First-principles data

DFT (PBEsol) predicts that ordered In₀.₅Ga₀.₅P₀.₅Sb₀.₅ in Pmm2 has an a of 4.186 angstrom, a b-axis lattice constant of 4.253 angstrom, a cell length c of 6.030 angstrom, a calculated density of 5.217 g/cm^3, a mean NN distance of 2.519 angstrom and a shortest Sb–neighbor distance in the first coordination shell of 2.618 angstrom.

revTPSS predicts that CHf₃Mo₃N₅ in P3m1 has a density of states N(E) averaged over approximately EF ± 0.4 eV of 0.493 states/eV per atom.

DFT (PBEsol) gives Nb₂PdSi₄Ta in Pm an average volume per atom of 15.1 Å^3/atom.

PET-OMAD-S (machine-learned potential) predicts that Cl₆K₂W in Fm-3m has a ΔEf of -1.36 eV per atom. When it is measured, the formation enthalpy is -1380 kJ/mol (single crystal, 298 K).

WC gives CdO₂Pb in P4mm (at 1.5 GPa) a calculated E_gap of 1.37 eV.

PW91 predicts that BGaP₂ in P3m1 (+2% biaxial strain in the (0001) plane) has an average volume per atom of 16.8 Å^3/atom.

DFT (PBEsol) gives a free-standing 2D crystal of ordered MoSe₀.₅S₁.₅ (+1.2% uniaxial strain along a shortest lattice vector) (remark: doubtful) an electron affinity (EA) of 3.91 eV.

PET-OMat-S (machine-learned potential) gives α-Ge an arithmetic mean of the Voigt and Reuss shear moduli of 41.73 GPa, a modulus of elasticity (Hill average) of 100.1 GPa, a C11 of 95.86 GPa, a C12 of 35.36 GPa, a C44 of 51.76 GPa and a Poisson's ratio νH in the Hill approximation of 0.200. Experiment gives it a shear modulus of 55.3 GPa, a Young's modulus of 138 GPa, a C11 of 128.35 GPa (single crystal, 298 K), a C12 of 48 GPa (diamond), a C44 of 67 GPa (diamond, single crystal) and a Poisson's ratio of 0.207 (isotropic average of measured elastic constants).

DFT (PBE) gives Ag₂F₅LiNa₂ in Imm2 (at 3 GPa) an average volume per atom of 12.8 Å^3/atom.

optB86b-vdW predicts that Al₂FeRu in P4/mmm (at 4 GPa) (remark: doubtful) has a highest spin moment of any atom of 0.760 μ_B.

DFT (PBE) gives Ti4C3N in R-3m (+1.5% biaxial strain in the (0001) plane, other dimensions held) a mean NN distance of 2.159 angstrom, a shortest Ti–neighbor distance in the first coordination shell of 2.143 angstrom and a longest Ti–neighbour distance in the first coordination sphere of 2.205 angstrom.

DFT (PBEsol) gives ordered Hf₀.₂₅Ti₀.₇₅O₂ in Cm a calculated smallest direct gap of 2.980 eV.

DFT (PBE) predicts that AsBiClCu in R3m (at 1 GPa) has an a of 3.931 angstrom, a cell length c of 24.79 angstrom, a calculated density of 5.750 g/cm^3 and a mean NN distance of 2.464 angstrom.

PET-OMAD-S (machine-learned potential) gives In₂N₃Sc in P3m1 a softest optical mode frequency at q = 0 (negative if unstable) of 68.82 cm^-1.

GFN1-xTB (tight binding) gives fcc Ir in Fm-3m an arithmetic mean of the Voigt and Reuss shear moduli of 108.8 GPa, a modulus of elasticity (Hill average) of 278.6 GPa, a C11 of 349.6 GPa, a C12 of 141.8 GPa and a C44 of 112.3 GPa. In the lab, it shows a shear modulus of 210 GPa (fcc), a Young's modulus of 528 GPa (fcc, 293 K), a C11 of 600 GPa (fcc, 298 K, adiabatic), a C12 of 242 GPa (fcc, 298 K) and a C44 of 256 GPa (fcc, 298 K).

DFT (PBEsol) gives Au₂In₃Sb in R3m (-1.5% biaxial strain in the (0001) plane) an a of 4.579 angstrom, a cell length c of 23.53 angstrom, a calculated density of 10.03 g/cm^3, a mean NN distance of 2.831 angstrom, a shortest Sb–neighbor distance in the first coordination shell of 2.858 angstrom and a longest Sb–neighbour distance in the first coordination sphere of 2.893 angstrom.